DFT results

Calculations on Br2CdCl2K2 (#40) with HSE06 with spin-orbit coupling yield an overall proportion of CBM spin polarization along one axis from HSE06 of 57 %, an Eg^dir − Eg (HSE06+SOC) of 0.00 eV and a valley splitting at the valence band maximum (HSE06) of 0.000 meV.

Calculations on GaSe (#227) with HSE06 hybrid DFT yield an atomic volume of 50.3 Å³/atom. In the lab, GaSe (P63/mmc) shows a volume of 24.13 Å³/atom (diffraction).

Calculations on YZr3Ni5Sb5 (P1) with r2SCAN meta-GGA yield a shear modulus of 67 GPa and a Young's modulus E of 166 GPa.

With r2SCAN+rVV10, we obtain for YRe4Si2 (Cmmm) a net magnetization of 0.00 Bohr magnetons per atom.

Calculations on corundum-type Lu2S3 with DD-r2SCANH with spin-orbit coupling yield a calculated band gap Eg of 3.92 eV. In experiments on Lu2S3 (R-3c), the band gap is 3.44 eV (295 K, optical absorption edge).

Calculations on the (011) surface of YReB2 (Pnma) with r2SCAN meta-GGA yield a surface formation energy of 2.32 J/m2.

With r2SCANh, we obtain for ZnWO4 (C2/m) an atomic volume of 12.7 Å³/atom. Experimentally, ZnWO4 (P2/c) has a volume of 11.03 Å³/atom (diffraction).

Calculations on the (0 0 1) facet of Ba5Hf4O14Pd (#83) with r2SCAN+rVV10 yield a surface formation energy of 1.43 J/m2.